Simulation summary

* Li2TaNbSe6 [P4/m]: LDA D(E) averaged from about 0.2 eV below to about 0.2 eV above E_F 0.267 states/eV per atom
* thortveitite (scandium disilicate): rigid-ion Morse (force field) atomic volume 11.7 A^3/atom [expt.: volume 11.47 Å³/atom (diffraction)]